Within DFT-r2SCAN, orthorhombic Gd₃O₇Tc (space group Amm2) (remark: the magnetic order is undecided) is found to have a site magnetic moment (max.) of 6.88 μ_B, a saturation magnetisation μ_0M_s of 0.00 T and an energy advantage of parallel spin alignment over the best alternative arrangement of -7.8 meV per magnetic atom.
monoclinic Na₂Cu(SO₄)₂·6H₂O (space group P2₁/c) was studied in r2SCAN+U+rVV10 (remark: the magnetic order is undecided), where its site magnetic moment (max.) equals 0.78 μ_B, its saturation magnetisation μ_0M_s equals 0.04 T and its energy advantage of parallel spin alignment over the best alternative arrangement equals 0.0 meV per magnetic atom.
cubic B₆Co₂₁Ga₂ (space group Fm3̄m) was studied in DFT-r2SCAN, where its site magnetic moment (max.) equals 2.09 μ_B, its saturation magnetisation μ_0M_s equals 1.08 T, its absolute spin polarisation at the Fermi level equals 59 % and its energy advantage of parallel spin alignment over the best alternative arrangement equals 26 meV per magnetic atom.
Within DFT-r2SCAN, BiSc6Te4 (space group Cmcm) (remark: the magnetic order is undecided) is found to have a site magnetic moment (max.) of 0.33 μ_B, a saturation magnetisation μ_0M_s of 0.10 T, an absolute spin polarisation at the Fermi level of 26 % and an energy advantage of parallel spin alignment over the best alternative arrangement of 1 meV per magnetic atom.
rhombohedral Ba₃NiO₄ (space group R3̄) was studied in r2SCAN+U, where its site magnetic moment (max.) equals 1.47 μ_B, its saturation magnetisation μ_0M_s equals 0.00 T and its energy advantage of parallel spin alignment over the best alternative arrangement equals -1 meV per magnetic atom.
Co9FeO20 (space group P-1) was studied in r2SCAN+U+rVV10, where its site magnetic moment (max.) equals 3.34 μ_B, its saturation magnetisation μ_0M_s equals 0.00 T and its energy advantage of parallel spin alignment over the best alternative arrangement equals -24 meV per magnetic atom.
Within DFT-r2SCAN, hexagonal BCo₆Si₂ (space group P6̄2m) is found to have a site magnetic moment (max.) of 1.47 μ_B, a saturation magnetisation μ_0M_s of 0.00 T, an absolute spin polarisation at the Fermi level of 0.00 % and an energy advantage of parallel spin alignment over the best alternative arrangement of -7 meV per magnetic atom.
hexagonal BCo₄Y (space group P6/mmm) was studied in DFT-r2SCAN (remark: the magnetic order is undecided), where its site magnetic moment (max.) equals 1.92 μ_B, its saturation magnetisation μ_0M_s equals 0.71 T and its absolute spin polarisation at the Fermi level equals 24 %. In experiments on BCo4Y (P6/mmm), the ordered moment is 0.6 μB (powder, for Co, neutron diffraction) and the saturation moment per atom is 0.47 μB (4.2 K, magnetization isotherms up to 9 T).
Within DFT-r2SCAN, FeGa2Se4 (space group P-42m) is found to have a site magnetic moment (max.) of 3.31 μ_B, a saturation magnetisation μ_0M_s of 0.00 T and an energy advantage of parallel spin alignment over the best alternative arrangement of -24 meV per magnetic atom.
orthorhombic lutetium chromite was studied in DFT-HSE06, where its site magnetic moment (max.) equals 2.41 μ_B, its saturation magnetisation μ_0M_s equals 0.00 T and its energy advantage of parallel spin alignment over the best alternative arrangement equals -22 meV per magnetic atom. When it is measured, the ordered moment is 2.76 μB (for Cr, at 1.5 K, by neutron diffraction, on a powder).
Within DFT-r2SCAN, Fe3Ni2 (space group P4/mmm) is found to have a site magnetic moment (max.) of 2.94 μ_B, a saturation magnetisation μ_0M_s of 2.01 T, an absolute spin polarisation at the Fermi level of 59 % and an energy advantage of parallel spin alignment over the best alternative arrangement of 24 meV per magnetic atom. As measured, Fe0.6Ni0.4 (alloy, Fm-3m) has an ordered moment of 2.44 μB (polycrystal, for Fe, 298 K, disordered, neutron scattering). As measured, Fe0.6Ni0.4 (alloy, L1_0, P4/mmm) has a saturation magnetisation of 1.847 T (film, partially ordered, alternate monolayer deposition).
Within DFT-HSE06, MgVP4O12 (space group C2/c) (remark: the magnetic order is undecided) is found to have a site magnetic moment (max.) of 2.26 μ_B, a saturation magnetisation μ_0M_s of 0.16 T and an energy advantage of parallel spin alignment over the best alternative arrangement of 0.0 meV per magnetic atom.